First-principles data

According to r2SCAN+SOC, Sc2PdGa3 in P3m1 has a V/N of 18.0 Å³/atom.
According to r2SCAN meta-GGA, SrMg3SnN4 in Cm has a lowest zone-center optical phonon frequency (negative if imaginary) of 63.63 cm-1, a ⟨ε∞⟩ of 5.681 and a static refractive index n(0) averaged over directions of 2.383.
According to rev-vdW-DF2, N in C2/c (+2% uniaxial strain along [001]) has a maximum distance from N to its first-shell neighbors of 1.108 Å and an avg. transverse strain εT of -0.871 %.
In experiments on Ga2O3 (C2/m), the volume is 10.44 Å³/atom (273 K, diffraction). According to MACE-MPA-0 (machine-learned potential), Rh2O3(II)-type Ga₂O₃ has a V/N of 9.7 Å³/atom.
At the DFT-LDA level, Ag1 Au3 Pd6 Sn2 in #8 shows an enthalpy of formation of -0.34 eV per atom.
At the SOGGA level, C5 Mo2 Si3 in #160 ((0001) biaxial strain, ε = -1%) shows a calculated energy gap of 0.00 eV.
According to MACE-MPA-0 (machine-learned potential), Ga2 Se1 Te2 in #44 ((001) in-plane biaxial strain of +3%, no out-of-plane cell relaxation) has a strain energy per atom of 12.05 meV atom⁻¹ and a mean biaxial stress (tension positive) of 1.927 GPa.
According to DFT-LDA, Ge2 S1 Se2 Te1 in #156 has a V/N of 21.4 Å³/atom.
According to r2SCAN meta-GGA, V3 W5 in #123 has a V/N of 14.8 Å³/atom.
According to DFT (PBEsol), ZrAlSe in P4/nmm has a lowest zone-center optical phonon frequency (negative if imaginary) of 95.83 cm-1.
As measured, TiN (phase not stated) has a resistivity of 22 μΩ cm (ceramic, 293 K, sintered body). At the r2SCAN meta-GGA level, TiN in P63/mmc (started as wurtzite) shows a room-temperature resistivity of 18.7 μΩ·cm.
At the DFT (PBEsol) level, hcp Cd shows a ρ0λ within the basal plane of 12.27 10⁻¹⁶ Ω m² and a ρ0 × λ (∥ c) of 11.40 10⁻¹⁶ Ω m².